First-principles data

Calculations on Si3C (No. 160) (uniaxially strained by -2% along [0001]) with GFN1-xTB (tight binding) (remark: doubtful: it relaxed to a cell whose proportions differ from the given one's by over 8%; without LO-TO splitting) yield a top zone-centre optical mode of 664 cm^-1. Calculations on In3PAs2 (P3m1) with PBE (remark: without LO-TO splitting) yield a top zone-centre optical mode of 292 cm^-1. With PET-MAD-S 1.6 (machine-learned potential), we obtain for CdPb (No. 187) (remark: without LO-TO splitting) a top zone-centre optical mode of 93 cm^-1. With PBEsol, we obtain for ordered Sc0.5In0.5N (No. 156) (-2% (0001) biaxial strain) (remark: without LO-TO splitting) a top zone-centre optical mode of 580 cm^-1. With SevenNet-0 (machine-learned potential), we obtain for La3FeAl2O9 (No. 123) (remark: without LO-TO splitting) a top zone-centre optical mode of 686 cm^-1. Calculations on Rb5Cl4I (P4/mmm) (at 1.5 GPa) with MACE-MPA-0 (machine-learned potential) (remark: without LO-TO splitting) yield a top zone-centre optical mode of 187 cm^-1. Calculations on ScAl3O6 (No. 148) with PBEsol (remark: without LO-TO splitting) yield a top zone-centre optical mode of 709 cm^-1. Calculations on Ca2SbPS6 (Fm-3m) with SevenNet-0 (machine-learned potential) (remark: without LO-TO splitting) yield a top zone-centre optical mode of 409 cm^-1. With TPSS, we obtain for LiRuN (No. 186) (remark: doubtful; without LO-TO splitting) a top zone-centre optical mode of 611 cm^-1. Calculations on fluorite-type LuH2 (Fm-3m) with CHGNet 0.3.0 (machine-learned potential) (remark: without LO-TO splitting) yield a top zone-centre optical mode of 789 cm^-1. In experiments on it, the highest zone-centre phonon is 1200 cm⁻¹ (powder, Raman spectroscopy). With LDA, we obtain for ZnSe (Fm-3m) (remark: without LO-TO splitting) a top zone-centre optical mode of 91 cm^-1. As measured, ZnSe (zinc blende, F-43m) has a highest zone-centre phonon of 205 cm⁻¹ (powder, 300 K, Raman scattering). With PET-OMat-S (machine-learned potential), we obtain for LiGaSTe (No. 39) (remark: without LO-TO splitting) a top zone-centre optical mode of 362 cm^-1.